DFT results

Ge1 Ru3 Sc1 (P4/nmm, tetragonal) / r2SCAN / formation energy: -0.4 eV/atom
Tl5Y3S12 (C2/m) / HSE06 / calculated band gap: 1.1 eV
Ag1 Cr1 S2 (P63mc, hexagonal), (10-10) surface plane / r2SCAN / ionization potential: 5.5 eV
Te4 V1 Zr1 (P2/m, monoclinic) / r2SCAN+rVV10 / density: 6.41 g/cm³ / energy above competing phases: 74 meV/atom / cohesive energy: 4.22 eV/atom / states at Fermi level: 0.36 per eV per atom
Mn2FeGa (Cmcm) / r2SCAN (remark: the magnetic order is undecided) / magnetic moment: 2.2 μB/atom [experimental value: Mn2FeGa (tetragonal Heusler (D0_22-type), I4/mmm): saturation moment per atom 0.1775 μB (5 K, magnetometry)]
Mo1 Ni1 O3 (R3c, rhombohedral) / r2SCAN+U / largest atomic moment: 1.64 μB / magnetisation: 0.00 T / lead of parallel spins over the best other order: -59 meV per magnetic atom
La3Ru7 (Pnma) / PBEsol / formation energy: 0.0 eV/atom
Hg3Cd4Te6I2 (Cm), (010) surface / r2SCAN+rVV10 / ionization potential: 5.3 eV
CuFe3O6 (Ia-3) / r2SCAN+U / gain of a non-collinear order over the lowest collinear one: 0.0 meV per magnetic atom / gain of a non-collinear order with the crystal held: 0.9 meV per magnetic atom / gain of a non-coplanar order over the lowest flat or collinear one: 0.0 meV per magnetic atom / gain of the lowest order found, collinear or not, over the try's own: 2.1 meV per magnetic atom / net moment per magnetic atom with spins free to turn: 0.00 μB / magnetisation with spins free to turn: 0.00 T
As2 S2 Te1 (R-3m, rhombohedral) / r2SCAN+rVV10 / volume: 23 Å³/atom
Ba1 O5 Zr2 (Cmmm, orthorhombic) / HSE06 / calculated least direct gap: 4.54 eV
MnFeGe2 (Imm2) / r2SCAN / largest atomic moment: 2.41 μB / magnetisation: 0.00 T / size of the spin polarisation at Fermi level: 0.00 % / lead of parallel spins over the best other order: -22 meV per magnetic atom